Calculated properties

Within PBE+D3(BJ), WHf3S5Se3 in Pm is found to have an average volume per atom of 21 Å^3/atom.
A two-dimensional crystal of MoW2S6 in Cm (2L) was studied in PET-OMAD-S+D3(BJ) (machine-learned potential), where its cleavage energy E_cl equals 0.9 J/m2.
Ti2ZrHfN2 in Cmmm was studied in r²SCAN, where its N(E) within ~0.4 eV of E_F equals 0.468 states/eV per atom.
A neutral gallium-site vacancy (V_Ga) in Al2GaInN4 in Pm (simulation box of 32 atoms) was studied in PBE, where its net spin magnetization integrated over the cell equals 3 Bohr magnetons and its maximum local spin moment equals 0.449 Bohr magnetons.
A (11-20)-oriented surface of MoTiC in P3m1 (7.5-Å-thick slab) was studied in PBE, where its N(E) within ~0.2 eV of E_F equals 0.797 states/eV per atom.
Within PBE, SnSi5C6 in Pm is found to have an electron band mass of 0.30 m_e.
Within rev-vdW-DF2, a sheet of SnPtSe4 in C2/m (1 layer) is found to have a heat of formation of -0.3 eV/atom.
TiZrBa2O6 in P4mm was studied in r²SCAN, where its computed maximum gap around the Fermi energy equals 2.755 eV and its computed energy gap between occupied and unoccupied states equals 2.755 eV. Experimentally, TiZrBa2O6 (alloy, Pm-3m) has a band gap of 3.3 eV (diffuse reflectance).